Mg2SiO4 [P-3m1], Mo substituting for Si, 1 in 6 by HSE06 hybrid DFT (remark: doubtful) → calculated widest band gap in the vicinity of the Fermi level 2.916 eV [lab value: undoped Mg2SiO4 (forsterite, Pnma): band gap = 8.7 eV (300 K, normal-incidence specular reflectance)]
Bi$_{2}$O$_{6}$Sr [P$\bar{3}$1m], Ba substitutional on Sr, site fraction 1/6 by HSE06 hybrid DFT → calculated widest band gap in the vicinity of the Fermi level 2.757 eV, calculated ε(lowest unoccupied) − ε(highest occupied) 2.757 eV [lab value: undoped Bi2O6Sr (PbSb2O6 type, P-31m): band gap = 1.93 eV]
GaAl2PSb2 [P3m1] by HSE06 hybrid DFT → calculated widest band gap in the vicinity of the Fermi level 0.367 eV, calculated ε(lowest unoccupied) − ε(highest occupied) 0.367 eV
2H-CuO$_{2}$Sc [P6$_{3}$/mmc], Pt substitutional on Cu, site fraction 1/8 by DFT-LDA (remark: doubtful: the moment doesn't fit the electron count, so bands are partly filled on this k-mesh) → calculated widest band gap in the vicinity of the Fermi level 1.750 eV, calculated ε(lowest unoccupied) − ε(highest occupied) 0.000 eV [lab value: undoped CuO2Sc (3-layer polytype, R-3m): optical gap = 3.88 eV (powder, UV-vis absorption spectra)]
LiNbO3-type ZnTiO3 [R3c], Re substituting for Zn, 1 in 8 by HSE06 hybrid DFT → calculated widest band gap in the vicinity of the Fermi level 1.971 eV, calculated ε(lowest unoccupied) − ε(highest occupied) 0.703 eV, net spin magnetic moment per cell 1 μB, maximum local spin moment 1.167 μB [lab value: undoped ZnTiO3 (R-3): band gap = 3.06 eV]
ordered PbSe$_{0.4}$Te$_{0.6}$ [C2/m], In substitutional on Pb (next to 6 Se), site fraction 1/15 by DFT-LDA → calculated widest band gap in the vicinity of the Fermi level 0.244 eV, calculated ε(lowest unoccupied) − ε(highest occupied) 0.000 eV
Lu$_{2}$O$_{2}$S (lutetium oxysulfide) [P$\bar{3}$m1], neutral vacant S site, supercell size: 30 atoms by DD-PBE0+SOC (remark: doubtful) → calculated widest band gap in the vicinity of the Fermi level 1.901 eV [lab value: Lu2O2S (P-3m1): optical gap = 4.48 eV (at an unstated temperature, by diffuse reflectance, on a powder)]
corundum-type indium oxide, Fe substitutional on In, site fraction 1/16 by DD-r2SCANH → calculated widest band gap in the vicinity of the Fermi level 3.624 eV, calculated ε(lowest unoccupied) − ε(highest occupied) 3.624 eV, net spin magnetic moment per cell 5 μB, maximum local spin moment 4.279 μB [lab value: undoped In2O3 (corundum (α), R-3c): optical gap = 3.7 eV]
NbCl3Br [C2/m], neutral Br-on-Cl antisite (2-fold site), 30-atom cell by r2SCAN+D3(BJ)-ATM → calculated widest band gap in the vicinity of the Fermi level 1.241 eV, calculated ε(lowest unoccupied) − ε(highest occupied) 1.241 eV
Ba3Sn2O7 [I4/mmm] by HSE06 hybrid DFT → calculated widest band gap in the vicinity of the Fermi level 3.609 eV, calculated ε(lowest unoccupied) − ε(highest occupied) 3.609 eV
AuGaSe2 [Cc], neutral Se vacancy (site 2 of 2), 32-atom cell by DFT (PBEsol) → calculated widest band gap in the vicinity of the Fermi level 0.732 eV, calculated ε(lowest unoccupied) − ε(highest occupied) 0.732 eV
Hf2SnGeO8 [Pmmm], N substituting for O (next to 1 Hf and 2 Sn), 1 in 24 by r2SCAN+rVV10 → calculated widest band gap in the vicinity of the Fermi level 1.618 eV, calculated ε(lowest unoccupied) − ε(highest occupied) 1.618 eV
CdIn2O4 [I41/amd] by DFT-LDA → calculated widest band gap in the vicinity of the Fermi level 0.943 eV, calculated ε(lowest unoccupied) − ε(highest occupied) 0.943 eV
Cs2Ag2ZrS3Se [P1], neutral O interstitial, 36-atom cell by DFT-LDA → calculated widest band gap in the vicinity of the Fermi level 1.782 eV, calculated ε(lowest unoccupied) − ε(highest occupied) 1.782 eV
MoTe$_{6}$W$_{2}$ [P$\bar{6}$m2], Nb substitutional on Mo, site fraction 1/4 by vdW-DF-cx → calculated widest band gap in the vicinity of the Fermi level 0.704 eV, calculated ε(lowest unoccupied) − ε(highest occupied) 0.000 eV
As$_{3}$Ga$_{5}$Se$_{3}$ [Pmm2] by DD-RSH-CAM → calculated widest band gap in the vicinity of the Fermi level 1.544 eV, calculated ε(lowest unoccupied) − ε(highest occupied) 1.544 eV [lab value: Ga2.5As1.5Se1.5 (alloy, sphalerite, F-43m): band gap = 1.6 eV (conductivity and Hall vs temperature)]
Al$_{2}$Ga$_{2}$P$_{3}$Sb [Amm2], Te substitutional on Sb, site fraction 1/4 by r2SCAN meta-GGA → calculated widest band gap in the vicinity of the Fermi level 0.656 eV, calculated ε(lowest unoccupied) − ε(highest occupied) 0.000 eV
rock salt zinc oxide, Y substitutional on Zn, dopant: Y, 6.25% by DFT (PBEsol) → calculated widest band gap in the vicinity of the Fermi level 0.836 eV, calculated ε(lowest unoccupied) − ε(highest occupied) 0.000 eV [lab value: undoped ZnO (hexagonal, P63mc): band gap = 3.3 eV]
Ba$_{4}$Bi$_{2}$O [P2$_{1}$/m], neutral interstitial Cu atom, supercell size: 28 atoms by HSE06 hybrid DFT → calculated widest band gap in the vicinity of the Fermi level 0.952 eV, calculated ε(lowest unoccupied) − ε(highest occupied) 0.000 eV
Sr3Al2MoO9 [P-3m1] by M06 (remark: doubtful) → calculated widest band gap in the vicinity of the Fermi level 3.460 eV
Bi$_{2}$ClISe$_{2}$ [P3m1] by DD-r2SCANH → calculated widest band gap in the vicinity of the Fermi level 1.799 eV, calculated ε(lowest unoccupied) − ε(highest occupied) 1.799 eV
In$_{4}$N$_{8}$ScY$_{3}$ [Cm] by MS1 → calculated widest band gap in the vicinity of the Fermi level 1.263 eV, calculated ε(lowest unoccupied) − ε(highest occupied) 1.263 eV
LaLuO$_{8}$Ta$_{2}$ [P2], Sn substitutional on Ta (site 2 of 2), site fraction 1/4 by DFT (PBEsol) → calculated widest band gap in the vicinity of the Fermi level 3.876 eV, calculated ε(lowest unoccupied) − ε(highest occupied) 0.000 eV
ordered BaSe$_{0.25}$Te$_{0.75}$ [Pmmm], neutral vacant Ba site (site 3 of 3), supercell size: 32 atoms by DFT-LDA → calculated widest band gap in the vicinity of the Fermi level 1.655 eV, calculated ε(lowest unoccupied) − ε(highest occupied) 0.000 eV